First-principles data

Q: What does DFT (PBEsol) give for CaCuP (P63/mmc, hexagonal)?
A: The a is 3.987 Å and the length of lattice vector c is 7.799 Å.
Experiment gives it a = 4.055 Å (X-ray diffraction).

Q: What does DFT (PBEsol) give for the (001) surface of SnS2 (Fd-3m) (5.2 Å film)?
A: The surface energy σ is 0.4 J m-2.

Task: estimate the DFT (PBEsol) result for B1 CdSe (remark: doubtful).
Answer: electronic density of states near the Fermi level (within about 0.2 eV) 0.207 states/eV per atom

Task: estimate the DFT (PBE) result for ordered Mg0.25Cd0.25Zn0.25Hg0.25Te (Aem2, orthorhombic).
Answer: harmonic mean of the directional hole effective masses 0.158 m_e and mixing enthalpy with respect to Pmm2 MgCdHg2Te4 and Pmm2 MgCdZn2Te4 -1.751 meV per atom

Q: What does PBE+D3(BJ) give for nitrogen substituting for carbon in zinc-blende CSn (1 in 16) (remark: doubtful)?
A: The net spin magnetisation per cell is 0.008 μB and the maximum atom-resolved spin moment is 0.000 μB.

Q: What does TPSS give for germanium substituting for aluminum in CsCl-type AlIr (12.5% Ge) (remark: doubtful)?
A: The electronic density of states near the Fermi level (within about 0.4 eV) is 0.427 states/eV per atom.

Q: What does TPSS give for Mo substituting for V in Zr3VC4 (Pm-3m) (1 in 4)?
A: The electronic density of states near the Fermi level (within about 0.4 eV) is 0.386 states/eV per atom.

Q: What does PET-OMAD-S (machine-learned potential) give for ordered In0.5Al0.5N (I-42d, tetragonal)?
A: The average volume per atom is 13 A^3/atom.